DFT results

Ga4Ni (space group No. 139) was studied in PBEsol, where its ΔEf equals -0.18 eV atom⁻¹.
Within rev-vdW-DF2, In2PI (space group P-6m2) is found to have a lattice parameter a of 4.211 Å, a unit cell dimension c of 19.69 Å, a ρ of 4.256 g/cm³, an average nearest-neighbour interatomic distance of 2.820 Å, a shortest I–neighbor distance in the first coordination shell of 3.139 Å and a longest I–X distance (X = first-shell neighbor) of 3.139 Å.
layered NbLiO2 (biaxially strained by +3% in the (0001) plane, cell otherwise fixed) was studied in LDA, where its calculated minimum direct band gap equals 1.472 eV.
Within r2SCAN, ordered VS1.75Se0.25 (space group No. 160) is found to have an electronic DOS in a window of about ±0.4 eV centered on the Fermi energy of 0.464 states/eV per atom, a degree of spin polarisation around EF of 70.43 % and a maximum site-projected spin moment of 1.103 Bohr magnetons.
Within BLYP, MoCrN2 (space group No. 164) (uniaxial strain ε = +0.75% along [1-100]) is found to have a cell volume per atom of 9.6 Å³/atom.
In the lab, unstrained CaO (Fm-3m) shows a volume of 13.95 Å³/atom (298 K, diffraction). Within PET-MAD-S 1.6 (machine-learned potential), rock-salt CaO (space group Fm-3m) (+1% biaxial strain in the (001) plane) is found to have a cell volume per atom of 14.0 Å³/atom.
Within SevenNet-l3i5 (machine-learned potential), BaB12Si (space group No. 123) (remark: without LO-TO splitting) is found to have a top zone-centre optical mode of 1193 cm⁻¹.
Within PBEsol, Si5C3Ge2 (space group No. 119) is found to have an electronic DOS in a window of about ±0.2 eV centered on the Fermi energy of 0.219 states/eV per atom.
BTaC2 (space group No. 156) was studied in PBEsol, where its ΔEf equals 0.59 eV atom⁻¹.
Within LDA, W2ZnMgO8 (space group No. 3) (uniaxial strain ε = +2.4% along [001]) is found to have a calculated bandgap energy of 3.03 eV.
ordered In0.2Sc0.8N (space group No. 166) was studied in HSE06, where its calculated minimum direct band gap equals 2.586 eV.
SiGe (space group P63/mmc) was studied in RPBE, where its compression modulus equals 70 GPa.
HfMoS4 (space group No. 65) was studied in PBEsol, where its electronic DOS in a window of about ±0.2 eV centered on the Fermi energy equals 0.718 states/eV per atom.
Within PBEsol, AgCo (space group No. 187) (biaxially strained by -3% in the (11-20) plane, cell otherwise fixed) (remark: doubtful) is found to have an E_strain of 30.05 meV/atom.
Within PBE, ZrSnSe4 (space group Imma) is found to have a ΔEf of -0.78 eV atom⁻¹.
Within PET-OMAD-S (machine-learned potential), Al2CS (space group R3m) (+2% uniaxial strain along [11-20], other dimensions held) is found to have an E_strain of 4.131 meV/atom and a stress along the uniaxial loading direction (positive for tension) of 4.197 GPa.
Within PBEsol, WSiC2 (space group No. 160) is found to have a ρ of 8.489 g/cm³, an average nearest-neighbour interatomic distance of 1.927 Å, a lattice parameter a of 3.089 Å, a unit cell dimension c of 16.75 Å and a ⟨dNN⟩ (W site, 4-fold coordination) of 2.049 Å.
Within HSE06, HfMo2TiO8 (space group P2/m) is found to have a calculated bandgap energy of 0.00 eV.
La2BeSb2Te (space group No. 187) was studied in r2SCAN+rVV10, where its cell volume per atom equals 38.4 Å³/atom.
V5Tl3O14 (space group No. 157) was studied in r2SCAN, where its maximum site-projected spin moment equals 0.000 Bohr magnetons.
CoFe7 (space group No. 65) was studied in PBE, where its lattice parameter a equals 2.832 Å, its lattice constant b equals 4.015 Å, its unit cell dimension c equals 16.05 Å, its ρ equals 8.187 g/cm³ and its average nearest-neighbour interatomic distance equals 2.450 Å.
Experiment gives YCrB4 (Pbam) a volume of 9.87 Å³/atom (diffraction). YCrB4 (space group Pbam) was studied in PBE, where its cell volume per atom equals 9.8 Å³/atom.
Zr2HfCN2 (space group No. 156) was studied in PET-OMAD-S (machine-learned potential), where its cell volume per atom equals 12.0 Å³/atom.
Cu6SeS5 (space group P3m1) was studied in PBE, where its electronic DOS in a window of about ±0.4 eV centered on the Fermi energy equals 0.309 states/eV per atom.
Sn5Cu2Ag5 (space group No. 156) was studied in rev-vdW-DF2, where its calculated bandgap energy equals 0.00 eV.
NiTaSi (space group No. 216) was studied in LDA, where its cell volume per atom equals 14.4 Å³/atom.
Within PBEsol, AlGa3Zn2O8 (space group No. 166) (-1.5% equibiaxial strain in (0001)) is found to have an average electron effective mass of 0.27 mₑ.
Ge3C (space group No. 12) was studied in GFN1-xTB (tight binding), where its cell volume per atom equals 17.9 Å³/atom.
SnMgO2 (space group No. 105) was studied in PBE, where its E − E(Imma ordering) equals 14.11 meV/atom.
Within PBEsol, Nb5TaTiN7 (space group No. 107) is found to have an electronic DOS in a window of about ±0.4 eV centered on the Fermi energy of 0.448 states/eV per atom.
OsMnCa2O6 (space group No. 87) was studied in r2SCAN, where its maximum site-projected spin moment equals 4.070 Bohr magnetons.
Within PBEsol, Tl2HCl (space group No. 127) (remark: doubtful: it includes the strain energy of another functional's geometry) is found to have a ΔEf of -0.22 eV atom⁻¹.